{"formula": "cubic copper tin tungsten sulfide (Cu6SnWS8)", "sg": "F-43m", "xc": "r2SCAN meta-GGA", "calculated band gap [eV]": 1.33}
{"formula": "rhombohedral I1 Lu1 O1", "sg": "R-3m", "xc": "HSE06 hybrid DFT", "calculated band gap [eV]": 3.03}
{"formula": "cubic rubidium silver rhodium fluoride (Rb2AgRhF6)", "sg": "Fm-3m", "xc": "HSE06 hybrid DFT", "calculated band gap [eV]": 3.80}
{"formula": "tetragonal As1 Lu1 Te1", "sg": "P4/nmm", "xc": "r2SCAN+rVV10", "calculated band gap [eV]": 0.00}
{"formula": "trigonal Br1 H1 Mn1 O1", "sg": "P3m1", "xc": "r2SCAN+rVV10", "calculated band gap [eV]": 2.73}
{"formula": "tetragonal calcium indium tantalum oxide (Ca2InTaO6)", "sg": "I4/m", "xc": "HSE06 hybrid DFT", "calculated band gap [eV]": 5.72}
{"formula": "monoclinic Cu1 S7 Se2", "sg": "C2", "xc": "DFT (PBE)", "calculated band gap [eV]": 1.21}
{"formula": "NbSeCl3", "sg": "P2/c", "xc": "r2SCAN+rVV10", "calculated band gap [eV]": 1.02}
{"formula": "Tl4Ba3Se5", "sg": "R-3m", "xc": "HSE06 hybrid DFT", "calculated band gap [eV]": 2.12}
{"formula": "trigonal cobalt sulfide (Co3S4)", "sg": "P-3m1", "xc": "r2SCAN meta-GGA", "calculated band gap [eV]": 0.00}
{"formula": "tetragonal zinc beryllium sulfide (ZnBeS2)", "sg": "I-42d", "xc": "HSE06 hybrid DFT", "calculated band gap [eV]": 4.15}
{"formula": "TlLuSe2", "sg": "R-3m", "xc": "HSE06 hybrid DFT", "calculated band gap [eV]": 1.48}
{"formula": "monoclinic Be1 Cl1 H1", "sg": "P21/c", "xc": "HSE06 hybrid DFT", "calculated band gap [eV]": 6.86}
{"formula": "NaBC", "sg": "P63/mmc", "xc": "HSE06 hybrid DFT", "calculated band gap [eV]": 1.47}
{"formula": "cubic lithium strontium aluminum nitride (LiSr4Al3N6)", "sg": "Im-3m", "xc": "HSE06 hybrid DFT", "calculated band gap [eV]": 0.88}
{"formula": "orthorhombic thallium mercury fluoride (TlHgF3)", "sg": "Cmcm", "xc": "HSE06 hybrid DFT", "calculated band gap [eV]": 3.05}
{"formula": "tetragonal barium americium zirconium oxide (Ba2AmZrO6)", "sg": "P4/mmm", "xc": "r2SCAN meta-GGA", "calculated band gap [eV]": 0.77}
{"formula": "BeB2C2", "sg": "P-3m1", "xc": "r2SCAN meta-GGA", "calculated band gap [eV]": 1.63}
{"formula": "trigonal gallium hafnium selenide (Ga2HfSe4)", "sg": "P-3m1", "xc": "r2SCAN meta-GGA", "calculated band gap [eV]": 0.69}
{"formula": "hexagonal manganese oxide (MnO)", "sg": "P-6m2", "xc": "r2SCAN+U", "calculated band gap [eV]": 2.12, "measured": "MnO (Fm-3m): band gap 3.6 eV"}
{"formula": "rhombohedral cadmium indium gallium sulfide (CdInGaS4)", "sg": "R3m", "xc": "HSE06+D3", "calculated band gap [eV]": 1.45, "measured": "CdInGaS4 (phase not stated): band gap 2.58 eV (single crystal, 20 K, indirect, optical absorption edge)"}
{"formula": "TbBi2O4I", "sg": "P4/mmm", "xc": "HSE06 hybrid DFT", "remark": "4f levels left out", "calculated band gap [eV]": 2.24}
{"formula": "orthorhombic sodium copper oxide (NaCuO2)", "sg": "Cmcm", "xc": "HSE06 hybrid DFT", "calculated band gap [eV]": 2.45}
{"formula": "cubic ordered Ti3In0.5Ga0.5N", "sg": "Fm-3m", "xc": "r2SCAN meta-GGA", "calculated band gap [eV]": 0.00}